Computed values

Crystal, Symmetry, Functional, Volume [Å³ per atom], lab value
manganese oxide MnO2, "Pnma, #62", r2SCAN+rVV10, 9.4, MnO2 (P42/mnm): volume = 9.24 Å³/atom (diffraction)
HfSbSeSi4TiZr, "Amm2, #38", DFT-r2SCAN, 17.5, -
ClGe3Sc2, "Cmcm, #63", r2SCAN+rVV10, 18.5, -
sodium tantalum niobium carbide NaTa7Nb2C9, "P1, #1", DFT-r2SCAN, 11.8, -